Simulation summary

GGA-PBEsol gives HfZrGeSiO8 (space group No. 82) (-2.4% strain applied along the [001] axis) a unit-cell parameter a of 4.816 Å, a unit-cell parameter c of 10.20 Å, a crystal density of 6.999 g cm⁻³, a ⟨dNN⟩ of 1.786 Å, a minimum first-shell coordination distance d_min of Zr of 2.115 Å and a longest Zr–neighbour distance in the first coordination sphere of 2.255 Å. GGA-PBE predicts that KFeCr2O8 (space group No. 12) (+2% biaxial strain parallel to (001), zero out-of-plane strain) has a ⟨dNN⟩ of 1.788 Å, a minimum first-shell coordination distance d_min of Cr of 1.618 Å and a longest Cr–neighbour distance in the first coordination sphere of 1.687 Å. LAK predicts that PtNiCu2 (space group No. 166) (remark: doubtful) has a DOS near EF (about ±0.2 eV) of 0.602 states/eV per atom. HSE gives Al3Ga3WO12 (space group No. 146) a computed band gap of 4.3 eV. GGA-PBE gives AgCuAl2 (space group No. 160) (remark: doubtful) an average electron speed at the Fermi level of 8.106 10⁵ m/s. MACE-MPA-0 (machine-learned potential) predicts that CoNi2Cu2 (space group No. 160) (+1.5% biaxial strain parallel to (0001), zero out-of-plane strain) has a strain-induced change in total energy of 6.243 meV atom⁻¹ and a mean biaxial stress (tension positive) of 5.654 GPa. MACE-MPA-0 (machine-learned potential) gives zinc-blende AlP (space group F-43m) (+1.6% biaxial strain in the (110) plane) a strain-induced change in total energy of 6.081 meV atom⁻¹ and a mean biaxial stress (tension positive) of 2.922 GPa. r²SCAN gives hexagonal CrSi2 a volume of 12 Å^3/atom. Measurements on it find a volume of 12.02 Å³/atom (diffraction). HSE predicts that ZrPdTe4 (space group No. 10) has a computed band gap of 0.0 eV. PBE+D3(BJ) gives BiInSb2Se6 (space group No. 160) (at p = 2 GPa) a volume of 25 Å^3/atom. CHGNet 0.3.0 (machine-learned potential) predicts that zincblende GaN (space group No. 216) (ε_biax = -2.4% in the (001) plane) has a volume of 12 Å^3/atom. In experiments on unstrained GaN (P63mc), the volume is 11.52 Å³/atom (diffraction). r²SCAN gives elpasolite Cs2NaYCl6 a computed minimum direct energy gap of 5.651 eV. PW91 gives K3Sb (space group P63/mmc) a computed minimum direct energy gap of 0.469 eV. Measurements on it find a band gap of 1.1 eV (hexagonal, Na3As type, n-type). DFT-LDA predicts that ordered In0.25Ga0.75Se (space group No. 156) (remark: doubtful: it includes the strain energy of another functional's geometry) has a ΔEf of -0.5 eV atom⁻¹. r²SCAN predicts that ordered W0.5Mo0.5O3 (space group No. 65) (at p = 5 GPa) has a longest O–neighbour distance in the first coordination sphere of 1.895 Å and a volumetric strain of -2.590 %. GFN1-xTB (tight binding) predicts that 3C-SiC (ε_biax = +1% in the (001) plane) has a volume of 11 Å^3/atom. Experiment gives unstrained SiC (F-43m) a volume of 10.35 Å³/atom (diffraction). GFN1-xTB (tight binding) gives NbWSe4 (space group No. 187) (uniaxial strain ∥ [1-100]: -4.5%, transverse dimensions constant) (remark: doubtful: it relaxed to a cell whose proportions differ from the given one's by over 8%) a DOS near EF (about ±0.2 eV) of 0.737 states/eV per atom, a strain-induced change in total energy of 14.05 meV atom⁻¹ and a uniaxial stress (tension positive) of -5.547 GPa. GGA-PBE gives LiGaSe2 (space group No. 160) ([1-100], [0001] shear strain component = +1.2%) (remark: without LO-TO splitting) a highest optical phonon frequency at Γ of 405 cm-1. GGA-PBEsol gives ordered Zr0.5Ti4.5Ge3 (space group No. 38) a longest Zr–neighbour distance in the first coordination sphere of 3.230 Å. GGA-PBE gives BaFe2PbO6 (space group No. 123) a magnetic moment of 0.7 μB/atom. GGA-PBE gives IrNiCu4Ga4 (space group No. 99) (-2.25% strain applied along the [001] axis) a computed band gap of 0.0 eV. r²SCAN gives Ag2CuIn (space group No. 156) (at p = 6 GPa) a volume of 17 Å^3/atom. GGA-PBEsol gives Ti2PtAu (space group P4/mmm) a ΔEf of -0.6 eV atom⁻¹. vdW-DF2 predicts that RuCuAl (space group No. 216) (remark: doubtful) has a G_VRH of 6.68 GPa, a Young's modulus E in the Hill approximation of 19.69 GPa, an elastic modulus C11 of 124.0 GPa, an elastic modulus C12 of 118.5 GPa, an elastic modulus C44 of 11.94 GPa and a Voigt-Reuss-Hill Poisson ratio ν_VRH of 0.473. GGA-PBE gives willemite-II Si3N4 (-1% strain applied along the [001] axis) a strain-induced change in total energy of 0.756 meV atom⁻¹ and a uniaxial stress (tension positive) of -2.404 GPa. DFT-LDA gives ordered PbSe0.5Te0.5 (space group No. 166) a lowest Γ-point phonon frequency excluding acoustic modes (imaginary reported as negative) of 30.21 cm-1. GGA-PBEsol gives BaAl2B2O7 (space group R32) (-3% biaxial strain in the (0001) plane) a strain-induced change in total energy of 12.82 meV atom⁻¹ and a mean biaxial stress (tension positive) of -4.294 GPa. WC gives VTaO4 (space group No. 36) (at p = 10 GPa) a magnetic moment of 0.3 μB/atom. PET-MAD-S 1.6 (machine-learned potential) gives BaI2 (space group Fm-3m) a volume of 48 Å^3/atom. Experimentally, BaI2 (Pnma) has a volume of 42.18 Å³/atom (diffraction). SevenNet-l3i5 (machine-learned potential) gives NaLaZr2O6 (space group Pmm2) a ΔEf of -3.1 eV atom⁻¹. PET-OMat-S (machine-learned potential) predicts that ordered In0.8Al0.2Sb (space group No. 160) (remark: without LO-TO splitting) has a highest optical phonon frequency at Γ of 294 cm-1. rev-vdW-DF2 predicts that In3AlB2N6 (space group No. 38) (remark: doubtful: the gap is so narrow that the bands may be crossed or inverted) has a computed minimum direct energy gap of 0.039 eV.